Simulation summary

Crystal, Symmetry, Case, Functional, Remark, Theoretical band gap [eV], expt.
Cd4SSeTe2, P3m1, P3m1 order with 40% unlike pairs, GGA-PBE, doubtful: the gap is so narrow that the bands may be crossed or inverted, 0.11, -
tetragonal C2 Mn6 Sn1 Zn1, P4/mmm, +3.6% uniaxial strain along [100], PW91, -, 0.00, -
AlBN2, Pmm2, -, GLLB-SC, -, 4.59, -
tetragonal Ag3 Ni1, I4/mmm, -, GGA-PBEsol, -, 0.00, -
cubic Ca1 Cl2, Fm-3m, -, HSE06@PBE, -, 6.41, "Ca1 Cl2 (Pnnm): band gap = 10.5 eV (single crystal, XPS and quantum yield)"
monoclinic Al5 As7 Ga2, C2, -1.5% biaxial strain in the (100) plane, GGA-PBEsol, -, 1.20, -
InGaPAs, Pmm2, +2.4% uniaxial strain along [010], LDA, -, 0.19, -
zinc-blende InAs, F-43m, "-3% biaxial strain in the (001) plane, other dimensions held", TASK, -, 0.98, "unstrained InAs (zincblende, F-43m): band gap = 0.35 eV (298 K, direct)"
cubic Ga1 In3 Sb4, P-43m, -, PW91, -, 0.00, -
orthorhombic MgSiN2, Pna21, +1% biaxial strain in the (010) plane, HSE06@PBE, -, 5.24, "unstrained MgSiN2 (wurtzite-type superstructure, orthorhombic, Pna21): band gap = 5.6 eV (powder, X-ray absorption and emission spectroscopy)"
rhombohedral As7 Ga3 In4, R3m, -1% biaxial strain in the (0001) plane, vdW-DF-C09, -, 0.00, -
Li2RhGa, F-43m, -3% biaxial strain in the (001) plane, LDA, -, 0.00, -
monoclinic Cd1 Hg1 Te2, Cm, -, r²SCANh, -, 0.67, -
cubic F1 Li1, Fm-3m, "+1% uniaxial strain along [001], other dimensions held", HSE06@PBE, -, 10.93, unstrained F1 Li1 (Fm-3m): band gap = 14.2 eV (bulk)
InF, Pm-3m, -, GGA-PBEsol, doubtful, 0.00, -
tetragonal Ca1 O8 Sb2 Sr2 Zn2, I4/mmm, -, r²SCAN+rVV10, -, 0.00, -
trigonal Al1 As1 In2 P2, P3m1, -, HSE06@PBE, -, 1.51, -
ScVAlC, P-6m2, -1% uniaxial strain along [11-20], GGA-PBEsol, -, 0.00, -
orthorhombic N1 Na1 O2, Imm2, +2% uniaxial strain along [010], HSE06@PBE, -, 4.42, unstrained N1 Na1 O2 (Imm2): optical gap = 3.14 eV (293 K)
monoclinic Al1 Ga2 In1 O6, Cm, +1.6% biaxial strain in the (001) plane, GGA-PBE, -, 1.53, -
cubic Br1 Tl1, Fm-3m, on the lattice of TlI, GW (G0W0 from PBE), -, 4.17, "unstrained Br1 Tl1 (CsCl type, Pm-3m): band gap = 2.68 eV (indirect)"
rhombohedral Ge1 Sn1 Te2, R-3m, +4.5% shear strain between [1-100] and [0001], B3LYP, -, 0.54, -
tetragonal Se4 Sn1 Zr1, I-4, +3% biaxial strain in the (001) plane, LDA, -, 0.88, -
orthorhombic O5 Ta2, Cmmm, -, HSE06@PBE, -, 3.99, O5 Ta2 (phase not stated): band gap = 3.9 eV
tetragonal Al1 As3 In2, I-4m2, -, GGA-PBE, doubtful: the gap is so narrow that the bands may be crossed or inverted, 0.11, -
trigonal Al4 S1 Se1 Te2, P3m1, "+1.6% biaxial strain in the (0001) plane, other dimensions held", LDA, -, 0.77, -
rhombohedral Co1 Ni6 Pt1, R-3m, -, LDA (VWN), -, 0.00, -
tetragonal Au2 Cu1 In1, P4/mmm, +2% biaxial strain in the (001) plane, GGA-PBEsol, -, 0.00, -
L12 MnZn3, -, spins alternating (110) planes, GGA-PBE, -, 0.00, -
trigonal C6 Ge1 Si5, P3m1, -4.5% biaxial strain in the (0001) plane, GFN1-xTB (tight binding), -, 1.97, -
tetragonal O1 Sr1, P4/nmm, -, GGA-PBEsol, -, 3.05, O1 Sr1 (Fm-3m): band gap = 5.8 eV
monoclinic C2 Mg2 O3 Se3, C2, -, PBE0@PBE, -, 4.13, -